Computed values

## Ga2Al2B3P7 (space group I-4m2), on the lattice of Ga2Al2B3As7
r2SCAN0+SOC results
theoretical E$_{g}$ (direct): 2.511 eV

## AgY$_{2}$Cd (space group P4/mmm), (001) in-plane biaxial strain of +2.4%
HSE06 hybrid DFT results
lowest ω$_{opt}$(Γ) (< 0 if imaginary): 68.07 cm^-1

## CuNiTe (space group F$\bar{4}$3m), (001) in-plane biaxial strain of -3%
PBEsol+DMFT results
maximum PM-phase persistent d-shell moment: 0.069 Bohr magnetons
instantaneous d-shell moment (maximum over sites): 0.926 Bohr magnetons
ratio of the quasiparticle effective mass to the band mass: 1.201

## MoLuO$_{4}$Cl (space group P$\bar{1}$)
HSE06 hybrid DFT results
remark: without LO-TO splitting
ω$_{max}$(Γ): 998 cm^-1

## MoW$_{3}$N$_{4}$ (space group P$\bar{6}$m2)
r2SCAN meta-GGA results
V/N: 10 Å^3/atom

## zinc blende cupric oxide, +2.4% strain along the [110] axis, no transverse cell relaxation
HSE06 hybrid DFT results
⟨v$_{F}$⟩: 3.879 10⁵ m/s

## CdCu$_{2}$GeSeSTe$_{2}$ (space group Cm)
r2SCAN meta-GGA results
heat of formation: -0.3 eV atom⁻¹

## BiSeBr (space group P21/m), +2.25% shear strain between [010] and [100]
HSE06+D3 results
remark: without LO-TO splitting
ω$_{max}$(Γ): 186 cm^-1
measured: BiSeBr (Pnma): highest zone-centre phonon 180 cm⁻¹ (film, Raman)

## Ga$_{3}$Ni$_{3}$Co$_{3}$ZrHf$_{2}$ (space group Imm2)
HSE06 hybrid DFT results
remark: doubtful: it includes the strain energy of another functional's geometry
enthalpy of mixing ΔH$_{mix}$ from the F$\bar{4}$3m end members HfCoNiGa and ZrCoNiGa: -192.8 meV atom⁻¹

## Y$_{4}$SbS$_{3}$ (space group I4/mmm)
HSE06 hybrid DFT results
remark: without LO-TO splitting
ω$_{max}$(Γ): 310 cm^-1

## Sn$_{2}$Ni$_{2}$ScLa (space group P$\bar{3}$m1), +1.5% shear, axes [11$\bar{2}$0] and [0001]
HISS results
theoretical energy band gap: 0.0 eV

## cesium lithium sulfate (space group F$\bar{4}$3m)
vdW-DF2 results
bulk modulus B: 41 GPa

## LaPdInGa2 (space group I-4m2)
SevenNet-l3i5 (machine-learned potential) results
lowest ω$_{opt}$(Γ) (< 0 if imaginary): 47.07 cm^-1

## fluorite-type LaH2 (space group Fm-3m), +3% biaxial strain in the (110) plane
DFT-LDA results
density of electronic states g(E) within roughly 0.2 eV on either side of the Fermi level: 0.329 states/eV per atom
⟨v$_{F}$⟩: 4.943 10⁵ m/s
strain energy: 9.977 meV atom⁻¹
avg. in-plane stress (+ = tension): 3.876 GPa

## magnesium metasilicate (space group R32)
PET-OMAD-S (machine-learned potential) results
V/N: 9 Å^3/atom
measured: MgSiO3 (Pbca): volume 10.42 Å³/atom (diffraction)

## Al$_{4}$In$_{2}$P$_{3}$As$_{3}$ (space group P3m1)
r2SCAN+D4 results
theoretical E$_{g}$ (direct): 2.011 eV

## B4P2BiSb (space group P-4m2)
PET-OMat-S (machine-learned potential) results
G$_{H}$: 93.50 GPa
VRH Young's modulus: 220.1 GPa
C$_{11}$: 250.7 GPa
C$_{12}$: 30.80 GPa
C$_{13}$: 59.87 GPa
C$_{33}$: 219.0 GPa

## Ru$_{3}$Ti$_{2}$Nb (space group P4/mmm), lattice fixed to that of ZrTi$_{2}$Ru$_{3}$
HSE06 hybrid DFT results
density of electronic states g(E) within roughly 0.2 eV on either side of the Fermi level: 0.250 states/eV per atom

## Al$_{2}$Ag$_{2}$Se$_{2}$TeS (space group P1)
DFT (PBEsol) results
V/N: 24 Å^3/atom

## YPd2Al (space group P63/mmc), +3.38% shear strain between [11-20] and [1-100]
WC results
density of electronic states g(E) within roughly 0.2 eV on either side of the Fermi level: 0.566 states/eV per atom

## nitrogen (space group C2/c), under 6 GPa
rVV10 results
lowest ω$_{opt}$(Γ) (< 0 if imaginary): 118.6 cm^-1

## Al$_{5}$NbTi$_{2}$ (space group Pmm2)
WC results
density of electronic states g(E) within roughly 0.2 eV on either side of the Fermi level: 0.502 states/eV per atom

## Sc2InAlN4 (space group C2/m)
DFT (PBEsol) results
V/N: 11 Å^3/atom

## ferroelectric lithium tantalate (space group R3c), (10$\bar{1}$0) in-plane biaxial strain of -0.8%
DFT (PBEsol) results
strain energy: 1.252 meV atom⁻¹
avg. in-plane stress (+ = tension): -2.393 GPa